Compound & Space group & System & Theory & Remark & Result & experimental value \\
\hline
Li₃Ga₃NbO₈ & R3̄m, no. 166 & - & MACE-MPA-0 (machine-learned potential) & - & lowest Γ-point phonon frequency excluding acoustic modes (imaginary reported as negative) 68.29 cm^-1 & - \\
ZrGeO₄ (zirconium germanate) & P4̄m2, no. 115 & - & DFT (PBEsol) & - & unit-cell parameter a 3.434 Å; lattice parameter c 5.369 Å; D_calc 5.976 g/cc; ⟨d_NN⟩ 1.951 Å; d_min(Ge–first shell) 1.919 Å; distance from Ge to its farthest first-shell neighbor 1.919 Å & - \\
Ba₂ScTaO₆ & Pmm2, no. 25 & uniaxial strain ∥ [100]: -1.5% & DFT (PBE) & doubtful & conduction-band effective mass 0.67 m_0 & - \\
ordered Ga₀.₅Al₀.₅NO₄ & C2, no. 5 & biaxially strained by -1.6% in the (001) plane & SevenNet-0 (machine-learned potential) & - & V/N 11.0 Å^3/atom & - \\
β-gallium(III) nitride & - & biaxially strained by -1.2% in the (110) plane & DFT (PBEsol) & - & V/N 11.2 Å^3/atom & unstrained GaN (P63mc): volume = 11.52 Å³/atom (diffraction) \\
ordered Na₀.₅Li₀.₅Ta₀.₅Nb₀.₅O₃ & R3, no. 146 & - & DFT (PBEsol) & - & V/N 11.3 Å^3/atom & - \\
SnSiC2 & P-6m2 & - & r²SCAN+rVV10 & - & calculated direct gap E_g,dir 0.870 eV & - \\
Nb₃Ru₂NiC₃ & Pmma, no. 51 & - & DFT (PBE) & - & unit-cell parameter a 11.09 Å; lattice constant b 2.956 Å; lattice parameter c 6.422 Å & - \\